First-principles data

Hf2Mn2N [Cmmm] | DFT-PBEsol | bulk modulus 172 GPa
CrMoAs2 [Pmc21], at 8 GPa | DFT-r2SCAN | density of states within about 0.2 eV of the Fermi level 0.667 states/eV per atom
CaAg6Ge2 [P4/mmm], -2% biaxial strain in the (001) plane | DFT-r2SCAN (remark: doubtful: the k-mesh, or the interpolation on it, may be too coarse) | shortest distance from Ag to its first shell of neighbours 2.619 Å
GaIn₅P₃Sb₃ [Pmm2, #25] | DFT-HSE06 | onset of strong absorption (10 per μm) 1.987 eV | reflectance at 589 nm 35.10 % | refractive index at 589 nm 3.814 | refractive index at 193 nm 1.143 | extinction coefficient at 193 nm 2.435
AlGa₃BP₅ [R3m, #160] | DFT-HSE06 | mean electron effective mass 0.23 electron masses
NiTiGe [P6̄m2, #187], same cell size and shape as TiIrGe | DFT (LDA) | density of states within about 0.2 eV of the Fermi level 0.732 states/eV per atom | mean Fermi velocity 2.521 10⁵ m/s
Na₂BaGeSSe₃ [P1, #1] | SevenNet-l3i5+D3(BJ) (machine-learned potential) | bulk modulus 26 GPa
T′-La2CuO4 [I4/mmm], +1.6% biaxial strain in the (100) plane | DFT-PBEsol | density of states within about 0.2 eV of the Fermi level 0.117 states/eV per atom | energy relative to the unstrained cell 4.000 meV/atom | mean in-plane stress, positive in tension 3.110 GPa
Ni7Sn [P-6m2], on the lattice of Ni7Ge | DFT-PBEsol | density of states within about 0.2 eV of the Fermi level 1.508 states/eV per atom | spin polarisation near the Fermi level -53.60 % | largest spin moment on one atom 0.435 μB | magnetocrystalline anisotropy (positive for an easy axis) -0.016 meV/atom | magnetocrystalline anisotropy per volume (positive for an easy axis) -0.240 MJ/m³ | orbital moment of the most magnetic element 0.022 μB
Mn₂B [Fddd, #70] | AM05 | density of states within about 0.4 eV of the Fermi level 0.971 states/eV per atom
Mn3NiAl4 [Pmmm] | DFT-PBEsol | net magnetic moment 0.6 μB per atom
Al₃CuNi₂ [P3m1, #156] | HSE03 | calculated band gap 0.0 eV
Ti₂Ta₂NiCo₆ [P3m1, #156] | DFT-PBEsol | formation energy -0.2 eV per atom
Mn₂SbBi [R3̄m, #166], same cell size and shape as Sc₂SbBi | optB88-vdW | density of states within about 0.2 eV of the Fermi level 0.416 states/eV per atom | mean Fermi velocity 6.638 10⁵ m/s | spin polarisation near the Fermi level 38.02 % | largest spin moment on one atom 3.944 μB
C14 Laves phase Cr₂Ti, biaxial ε_∥ = -1.5%, (101̄0) plane | r2SCAN-L | density of states within about 0.4 eV of the Fermi level 0.751 states/eV per atom
W2Si [P-31m], -1% biaxial strain in the (0001) plane | DFT-r2SCAN | lattice constant a 5.782 Å | lattice constant c 5.467 Å | density 12.46 g/cm³ | mean distance to the nearest neighbour 2.438 Å | shortest distance from W to its first shell of neighbours 2.421 Å | longest distance from W to its first shell of neighbours 2.479 Å
CaRbClBr₂ [Cmcm, #63] | TASK | mean electron effective mass 0.93 electron masses
MgCdCu4O6 [Pmm2] | SevenNet-0 (machine-learned potential) (remark: without LO-TO splitting) | highest zone-center phonon frequency 521 cm⁻¹
Pb₅SnS₂Se₄ [C2/m, #12] | DFT-PBEsol | volume 27 Å³ per atom
MgSnC2N4 [R-3m] | mBEEF | volume 13 Å³ per atom
BiAs₇Te₁₂ [Pm, #6] | rev-vdW-DF2 (remark: doubtful: the gap is so narrow that the bands may be crossed or inverted) | calculated smallest direct gap 0.445 eV
InCuTe₂ [I4̄2d, #122] | DFT-PBEsol | elastic constant C44 28.49 GPa | Poisson's ratio (Hill average) 0.320 | longitudinal speed of sound in a polycrystal 3.597 km/s | transverse speed of sound in a polycrystal 1.852 km/s | elastic Debye temperature 199.7 K [measured: Poisson's ratio 0.313, longitudinal speed of sound 3.52 km/s (at room temperature, by ultrasonic pulse-echo, on a polycrystal), transverse speed of sound 1.853 km/s (polycrystal, 295 K, ultrasonic pulse-echo), Debye temperature 195 K (calorimetric, specific heat)]
Ca6SO2I6 [P-31m] | rVV10 | volume 29 Å³ per atom
Zn₄PbSe₅ [I4̄m2, #119] | DFT-r2SCAN | formation energy -0.7 eV per atom
InS [P6₃/mmc, #194], under 8 GPa pressure | TASK | calculated band gap 2.0 eV [measured: InS (orthorhombic, Pnnm) at ambient pressure: band gap 1.9 eV]
CO₂ [P4₂/mnm, #136], under 1 GPa pressure | HSE06+D3 | lowest optical phonon at the zone centre (negative if imaginary) 101.6 cm⁻¹
C₂₆H₁₈Se₂ [P1̄, #2], under 0.5 GPa pressure | TASK | calculated smallest direct gap 2.280 eV
CuZn₂La₂ [C2/m, #12] | DFT-r2SCAN | bulk modulus 52 GPa
chalcopyrite MgSiN₂ [I4̄2d, #122] | DFT-PBEsol | hole mass (harmonic mean over directions) 1.420 m_e
Co₆Mn₅Ge [Immm, #71], uniaxial strain ∥ [001]: -2% | DFT-r2SCAN | calculated band gap 0.0 eV
Ga₂InTeSe₂, two-dimensional crystal | DFT-r2SCAN (remark: doubtful) | electron affinity 3.9 eV
CsBrCl₂ [P6₃/mmc, #194], biaxial ε_∥ = +2%, (0001) plane | DFT-PBEsol (remark: doubtful) | hole mass (harmonic mean over directions) 2.106 m_e